Calculated properties

Within GW (G0W0@PBEsol), tetragonal Be2Cd3SSe4 (No. 119) (-1.5% biaxial strain in the (001) plane) is found to have a theoretical direct gap Eg,dir of 1.743 eV. Within SCAN, triclinic Hf2ZrSnS8 (No. 1) is found to have a theoretical energy gap of 1.0 eV. Within GGA-PBEsol, scheelite-type barium tungsten oxide (started as I41/a) is found to have a heat of formation of -2.7 eV per atom. In the lab, it shows a formation enthalpy of -407.7 kcal/mol (298 K). Within PET-OMat-S (machine-learned potential), cubic La3Au3Bi4 (No. 220) (at 0.5 GPa) is found to have a cell volume per atom of 28 Å³ per atom. Within PET-MAD-S 1.6 (machine-learned potential), tetragonal CSi4 (No. 141) is found to have a cell volume per atom of 16 Å³ per atom. Within PET-OMAD-S (machine-learned potential), orthorhombic BaAuGa2 (No. 63) (remark: without LO-TO splitting) is found to have a top zone-centre optical mode of 177 1/cm. Within r2SCAN meta-GGA, tetragonal Pt4NiAg (No. 123) (no spin) is found to have a lattice parameter along the a axis of 2.760 Å, a calculated density of 17.70 g/cm^3 and a mean nearest-neighbour distance of 2.672 Å. rhombohedral Rh4Fe (No. 166) (at 4 GPa) was studied in TASK (remark: doubtful: the run may have ended in a false, metastable or unconverged electronic or spin state), where its magnetization M equals 0.7 μ_B/atom. trigonal NbPtSe2Te2 (No. 164) was studied in rev-vdW-DF2, where its density of states N(E) averaged over approximately EF ± 0.2 eV equals 0.477 states/eV per atom. orthorhombic Sn2SeTe (No. 31) (on the lattice of Ge2SeTe) was studied in r2SCAN+rVV10, where its mean nearest-neighbour distance equals 2.804 Å and its average distance from the Sn site to its 3 nearest neighbors equals 2.824 Å. Within r2SCAN+rVV10, trigonal Ge3Cl2Br4 (No. 164) is found to have a photon energy at which the absorption coefficient reaches 10 μm⁻¹ of 3.403 eV, a reflectivity at 589 nm of 20.35 %, a refractive index at 589 nm of 2.644, a k at 589 nm of 0.000, a refractive index at 193 nm of 1.699 and a k at 193 nm of 2.260. Within vdW-DF3-opt2, triclinic C14H10B2Cl4O4 (No. 2) is found to have a cell volume per atom of 12 Å³ per atom. Within PBEsol+D3, SeBr3 (Cm) (remark: doubtful) is found to have an electron effective mass of 1.79 m_0. Within GGA-PBEsol, tetragonal VW7 (No. 123) is found to have a c33 of 533.5 GPa, a c44 of 138.5 GPa, a Poisson's ratio νH in the Hill approximation of 0.295, a polycrystalline longitudinal sound velocity of 5.288 km/s, a transverse sound velocity vt of the polycrystalline aggregate of 2.853 km/s and an elastic-constant Debye temperature TD of 381.6 K. Within DFT-LDA, orthorhombic Ge2H6O2S (No. 63) is found to have a theoretical energy gap of 2.9 eV. Within HISS, YCd3 (Cmcm) (at 2 GPa) is found to have a theoretical energy gap of 0.0 eV. Within SevenNet-l3i5 (machine-learned potential), Y4CPb2 (I4/mmm) is found to have a cell volume per atom of 27 Å³ per atom. tetragonal KLuTe4 (No. 125) was studied in r2SCAN meta-GGA (remark: doubtful: the gap is so narrow that the bands may be inverted), where its directionally averaged hole effective mass (harmonic mean) equals 0.359 m_0. HfTa2N (P4/nmm) was studied in HSE06 hybrid DFT, where its density of states N(E) averaged over approximately EF ± 0.2 eV equals 0.447 states/eV per atom, its G_VRH equals 92.50 GPa, its polycrystalline Young's modulus (Hill) equals 244.5 GPa, its c11 equals 302.5 GPa, its c12 equals 187.7 GPa and its c13 equals 174.2 GPa. HfSnSe4 (P-3m1) (+1% biaxial strain in the (0001) plane) was studied in rev-vdW-DF2, where its cell volume per atom equals 26 Å³ per atom. Within AM05, orthorhombic CaZrO3 (calcium zirconium trioxide) (No. 38) is found to have a directionally averaged hole effective mass (harmonic mean) of 1.522 m_0. Tl3SeO4F (I4/mcm) (+1.2% uniaxial strain along [001]) was studied in r2SCAN meta-GGA, where its mean ε_trans equals -0.477 %. Within SevenNet-0+D3(BJ) (machine-learned potential), C10H6I6N2O2 (P-1) (remark: doubtful: it relaxed to a cell whose proportions differ from the given one's by over 8%) is found to have a lowest zone-centre optic mode frequency (negative when imaginary) of 22.80 1/cm. Sc2AuIn (P4/mmm) was studied in PET-MAD-S 1.6 (machine-learned potential), where its G_VRH equals 31.24 GPa, its polycrystalline Young's modulus (Hill) equals 82.38 GPa, its c11 equals 105.5 GPa, its c12 equals 52.60 GPa, its c13 equals 67.32 GPa and its c33 equals 95.07 GPa. P (Pa-3) (at 4.5 GPa) was studied in HSEsol, where its theoretical energy gap equals 0.0 eV. In experiments on P (black phosphorus (orthorhombic), Cmce) at ambient pressure, the band gap is 0.33 eV (4.4 K, scanning tunneling spectroscopy). monoclinic W4Se5O3 (No. 8) was studied in GGA-PBEsol, where its directionally averaged hole effective mass (harmonic mean) equals 0.740 m_0. Within DFT-LDA, NbCo3Si2 (P4/mmm) is found to have a density of states N(E) averaged over approximately EF ± 0.2 eV of 0.775 states/eV per atom. Within GGA-PBEsol, monoclinic PtFe4Ni3 (No. 5) (+4.5% uniaxial strain along [100], other dimensions held) is found to have a mean nearest-neighbour distance of 2.471 Å, a minimum first-shell distance around Pt of 2.552 Å and a largest Pt–ligand distance in the first coordination shell of 2.648 Å. orthorhombic Au2CdGeSe4 (No. 38) was studied in HSE06 hybrid DFT (remark: doubtful: it includes the strain energy of another functional's geometry), where its heat of formation equals -0.2 eV per atom. Within rev-vdW-DF2+SOC, monoclinic NbMo2PtTe8 (No. 10) is found to have a density of states N(E) averaged over approximately EF ± 0.4 eV of 0.716 states/eV per atom. orthorhombic GeRuSi (No. 62) was studied in LAK (remark: doubtful: it includes the strain energy of another functional's geometry), where its heat of formation equals -0.2 eV per atom. Within WC, tetragonal Pb3SnS4 (No. 123) (Pm-3m order) (remark: doubtful: it includes the strain energy of another functional's geometry) is found to have an energy relative to the Pmn21 ordering of -9.098 meV per atom.